3R-TaSe₂ by r2SCAN+D3(BJ) => atomic volume 22.1 A^3/atom [measured: TaSe2 (P63/mmc): volume = 21.67 Å³/atom (diffraction)]